Sr2N in R-3m, (11-20) surface, 7.6 Å film
functional: DFT-PBE
electron affinity (EA): 1.80 eV

ordered W0.5Mo0.5Te2 in Pmn2_1, 2D sheet, 2 layers thick
functional: DFT-r2SCAN
electron work function: 4.56 eV

TaNbN2 in Imm2, (100) surface, 8.8 Å film
functional: DFT-PBE
DOS near EF (about ±0.2 eV): 0.478 states/eV per atom

Cd, (001) film, about 11 Å thick, with Mn for the outermost Cd
functional: vdW-DF2
computed energy gap: 0.00 eV

Ge2N2O in Cmc2_1, (010) face, 11.7 Å thick layer
functional: HSE06@PBE
computed minimum direct band gap: 2.999 eV

CdAlInO4 in Imma
functional: DFT-PBE
remark: doubtful
hole eff. mass (directional harmonic avg.): 1.423 m_e

NbSSe in R3m, 2D sheet, 1L
functional: vdW-DF
computed energy gap: 0.00 eV

4H-SnS2, 2D sheet, 3 layers thick
functional: PET-OMAD-S+D3(BJ) (machine-learned potential)
cleaving energy: 0.53 J m⁻²

Lu3Pt2NiBi3 in Imm2
functional: DFT-PBEsol
lattice constant a: 4.589 Å
lattice parameter b: 13.74 Å
length of lattice vector c: 6.498 Å
theoretical density: 12.97 g/cm³
⟨dNN⟩: 2.768 Å
minimum interatomic distance: 2.715 Å

KMnFeAs2 in Cmme
functional: DFT (LDA)
magnetic moment per atom: 0.49 Bohr magnetons per atom

Fe2Co in Fmmm
functional: DFT-PBEsol
⟨vF⟩: 3.550 10⁵ m/s
spin polarization P close to the Fermi level: -31.67 %
maximum atom-resolved spin moment: 2.449 μB

ordered W0.5Mo0.5 in Cmmm
functional: vdW-DF-cx
DOS near EF (about ±0.2 eV): 0.544 states/eV per atom
⟨vF⟩: 7.624 10⁵ m/s

ordered Sn0.75Ge0.25O2 in Pmmm, neutral Sn-site vacancy (site 1 of 3), 24-atom simulation cell
functional: DFT-r2SCAN
computed largest gap near EF: 1.026 eV
computed ε(lowest unoccupied) − ε(highest occupied): 0.000 eV

Zn5S3Se2 in R3m
functional: r2SCAN+D3(BJ)-ATM
remark: doubtful: it includes the strain energy of another functional's geometry
formation energy from the elements: -0.94 eV atom⁻¹

ordered Cs0.5Rb0.5O in Imm2, (100) face, 6.3 Å thick layer
functional: DFT-r2SCAN
surface energy γ: 0.45 J m⁻²

orthorhombic BaTiO3, neutral O-site vacancy (next to 1 Ti), 30-atom simulation cell, -1.6% equibiaxial strain parallel to (001)
functional: DFT-PBEsol
largest displacement of a host atom: 0.270 Å

lithium-intercalated graphite (LiC6), (10-10) face, 11.2 Å thick layer
functional: DFT-r2SCAN
electron work function: 5.67 eV

Bi2Te2Se in R-3m, 2D sheet, 3 layers thick
functional: PBE0@PBE
computed minimum direct band gap: 1.013 eV
experimental value: bulk Bi2Te2Se (tetradymite, rhombohedral, R-3m): band gap 0.26 eV (powder, 300 K, diffuse reflectance FT-IR)

body-centered cubic Ta
functional: PET-MAD-S 1.6 (machine-learned potential)
average volume per atom: 18.1 A^3/atom
experimental value: volume 18.06 Å³/atom (diffraction)

ordered AlP0.5As0.5 in R3m
functional: PET-OMat-S (machine-learned potential)
GH: 42.71 GPa
Hill-averaged Young's modulus: 107.4 GPa
elastic stiffness c11: 138.2 GPa
elastic stiffness c12: 45.53 GPa
elastic stiffness c13: 36.98 GPa
elastic stiffness c33: 147.8 GPa

ordered ZnSe0.5Te0.5 in R3m, (11-20) face, 8.4 Å thick layer
functional: SevenNet-l3i5 (machine-learned potential)
surface energy γ: 0.24 J m⁻²

cassiterite (SnO2), (001) face, 6.5 Å thick layer
functional: optB86b-vdW
computed minimum direct band gap: 0.705 eV
experimental value: bulk SnO2 (rutile, P42/mnm): band gap 3.5 eV

SrAg2 in Imma
functional: DFT-PBE
lattice constant a: 4.849 Å
lattice parameter b: 7.771 Å
length of lattice vector c: 8.389 Å
theoretical density: 6.374 g/cm³
⟨dNN⟩: 3.003 Å
minimum interatomic distance: 2.831 Å
experimental value: a = 4.817, b = 7.71, c = 8.263 Å (diffraction, on the paper's own axes)

PtNiGe2 in P21/c, (010) surface, 14.8 Å film
functional: DFT-r2SCAN
DOS near EF (about ±0.2 eV): 0.360 states/eV per atom

CSi2 in P3m1
functional: DFT-PBE
lattice constant a: 3.221 Å
length of lattice vector c: 8.617 Å

Co3Al4 in C2/m
functional: DFT-PBEsol
minimum interatomic distance: 2.360 Å

ordered W0.75Mo0.25N in Cm, substitutional B impurity at the N site (next to 6 W), substituted fraction x = 1/12
functional: DFT-PBE
lattice constant a: 7.613 Å
lattice parameter b: 2.888 Å
length of lattice vector c: 7.644 Å
mean distance between the dopant and its 6 nearest neighbours: 2.213 Å
ΔV_atom/V_atom: 0.568 %

Sb2SSeTe in R3m, sheet, 1 layer
functional: DFT (LDA)
remark: doubtful
electron affinity (EA): 5.01 eV

ordered Hf0.5Ti0.5GeSi in C2, (100) face, 4.3 Å thick layer
functional: DFT-PBE
electron work function: 4.22 eV

ordered InSe0.5S0.5 in Cm, 2D sheet, 2 layers thick
functional: PBE+D3(BJ)
remark: doubtful
electron affinity (EA): 4.76 eV

ordered In0.5Sc0.5N in P3m1
functional: DFT-PBEsol
lattice constant a: 3.536 Å
length of lattice vector c: 5.460 Å
theoretical density: 5.274 g/cm³
⟨dNN⟩: 2.111 Å
minimum interatomic distance: 2.094 Å

TiV3O8 in Immm
functional: DFT-PBEsol
magnetic moment per atom: 0.25 Bohr magnetons per atom